First-principles data

Calculations on CsBa4Ag4 in Pmmn with r²SCAN+rVV10 yield an average surface energy γ_avg of the Wulff particle of 0.23 J/m^2, an area fraction of the dominant facet family in the Wulff shape of 63 %, a flatness of the Wulff polyhedron of 3.46, an elongation of the Wulff shape of 1.02 and a formation energy at a particle size of 5 nm of -0.085 eV atom⁻¹.

With DFT-r2SCAN, we obtain for tetragonal Fe3Co7 in P4/mmm, No. 123 a bulk modulus B of 198 GPa.

With DFT-r2SCAN, we obtain for cubic K4SnF3 in I-43m, No. 217 a ΔHf of -2.21 eV atom⁻¹.

Calculations on monoclinic BaGe4O9 in C2, No. 5 with DFT-r2SCAN yield a bulk modulus B of 126 GPa.

Calculations on tetragonal Cu17Hg7Ge7PS32 in P-42m, No. 111 with r²SCANh yield a mass density of 5.38 g/cc.

Calculations on triclinic Si2P2H7 in P-1, No. 2 with DFT-r2SCAN yield a net magnetization of 0.00 Bohr magnetons per atom.

With DFT-r2SCAN, we obtain for monoclinic MnPd5Cd2 in C2/m, No. 12 a G of 45 GPa and an elastic modulus of 122 GPa.

Calculations on tetragonal ordered BaMg0.5Hg0.5PF in P-4m2, No. 115 with r²SCAN+rVV10 yield a net magnetization of 0.00 Bohr magnetons per atom.

With DFT-r2SCAN, we obtain for hexagonal Ho8Ga15Sb (11-22) in P-6m2, No. 187 a specific surface energy of 1.11 J/m^2.

Calculations on rhombohedral In2BiTe in R-3m, No. 166 with r²SCAN+rVV10 yield a net magnetization of 0.00 Bohr magnetons per atom.

With DFT-r2SCAN, we obtain for orthorhombic BaLaCuTe3 in Cmcm, No. 63 a mass density of 5.90 g/cc, a formation energy ΔEcp relative to the most competing phases of -16 meV atom⁻¹ and a cohesive energy per atom of 4.31 eV atom⁻¹.

With DFT-r2SCAN, we obtain for hexagonal WN2 (10-10) in P6422, No. 181 an ionisation energy of 6.33 eV.

With DFT-r2SCAN, we obtain for CoSb3 in Pnnm a ΔHf of 0.05 eV atom⁻¹. When CoSb3 (Im-3) is measured, the formation enthalpy is -15 kcal/mol (298 K).

Calculations on Sb2TeSe2 in P21/c with r²SCAN+rVV10 yield an atomic volume of 30.5 Å³ per atom. Experimentally, Sb2TeSe2 (R3m) has a volume of 28.79 Å³/atom (diffraction).

Calculations on orthorhombic Ba3Hg(PF6)8 (011) in Amm2, No. 38 with DFT-r2SCAN yield a specific surface energy of 0.12 J/m^2.

Calculations on NiMnSn2O6 in R-3 with r²SCAN+U yield an OER overpotential of 0.58 V, a ΔG(OH* → O*) of 1.81 eV and a Gibbs free energy of OH adsorption of 0.92 eV.

Calculations on AgGaSi3H2Br2Cl in P-1 (carriers: holes) with DFT-HSE06 (remark: or more) yield a HSE06 hole effective mass along the heaviest direction of 50 m0.

Calculations on monoclinic CaMg7Ni2O10 in C2/m, No. 12 with r²SCAN+U+rVV10 yield a mass density of 4.20 g/cc and a formation energy ΔEcp relative to the most competing phases of 45 meV atom⁻¹.

With r²SCAN+rVV10, we obtain for monoclinic In2Se3 in Cm, No. 8 a ΔHf of -0.65 eV atom⁻¹. As measured, In2Se3 (phase not stated) has a formation enthalpy of -82 kcal/mol (298 K).

With DFT-r2SCAN, we obtain for the point defect H_i in tetragonal ScZrPd in P4/nmm, No. 129 an Eb of one added H atom of 1.07 eV, a relaxation volume Ω_rel of an interstitial hydrogen atom of 2.2 Å³ and a change in total magnetic moment of the cell on adding one H atom of -0.74 Bohr magnetons.

With DFT-r2SCAN, we obtain for CoRhPt in P3m1 a mass density of 14.56 g/cc, a formation energy ΔEcp relative to the most competing phases of 62 meV atom⁻¹, a cohesive energy per atom of 5.31 eV atom⁻¹ and an electronic DOS g(EF) of 1.02 per eV per atom.

Calculations on ZnRe2N4 in P63/mmc with DFT-HSE06 yield a computed electronic band gap of 0.85 eV.

Calculations on cubic TiO in F-43m, No. 216 with DFT-r2SCAN yield a ΔHf of -2.69 eV atom⁻¹. As measured, TiO (phase not stated) has a formation enthalpy of -518.4 kJ/mol (298 K).

Calculations on trigonal Hf2Zr4Pb2SnC4 in P3m1, No. 156 with DFT-r2SCAN yield an elongation of the Wulff shape of 1, a flatness of the Wulff polyhedron of 2.64, an area fraction of the dominant facet family in the Wulff shape of 59 %, an average surface energy γ_avg of the Wulff particle of 0.97 J/m^2, a formation energy at a particle size of 5 nm of -0.647 eV atom⁻¹ and a particle sphericity from the Wulff construction of 0.74.

Calculations on MgTiO3 in Ibca with DFT-r2SCAN yield a bulk modulus B of 177 GPa. As measured, MgTiO3 (R-3) has a bulk modulus of 161 GPa (single crystal, high-pressure single-crystal X-ray diffraction).

With DFT-HSE06, we obtain for β-InSe a computed direct band gap of 0.87 eV and a computed band gap with SOC of 0.84 eV. As measured, it has a band gap of 1.34 eV (single crystal, 17 K, optical absorption edge) and a band gap of 1.27 eV (300 K, optical absorption).

With DFT-r2SCAN, we obtain for tetragonal HfGeO4 (100) in I41/amd, No. 141 a specific surface energy of 1.03 J/m^2.

Calculations on monoclinic Y2GaHf3N3 (31-1) in C2/m, No. 12 with DFT-r2SCAN yield a vacuum work function of 3.20 eV.

Calculations on triclinic Y2Be2O5 in P-1, No. 2 with PBE0 yield a computed electronic band gap of 6.43 eV.

Calculations on HgCd3Te4 in I-42m with DFT-HSE06 yield a computed direct band gap of 1.14 eV and a computed band gap with SOC of 0.84 eV. When Cd0.75Hg0.25Te (alloy, F-43m) is measured, the optical gap is 1.03 eV (film, electrodeposited, annealed at 300 C, optical absorption).

With DFT-r2SCAN, we obtain for tetragonal AcNiGa (103) in P4/nmm, No. 129 (treated as non-magnetic) a specific surface energy of 0.76 J/m^2.

Calculations on monoclinic CuVO3 in C2/c, No. 15 with r²SCAN+U yield a net magnetization of 0.00 Bohr magnetons per atom.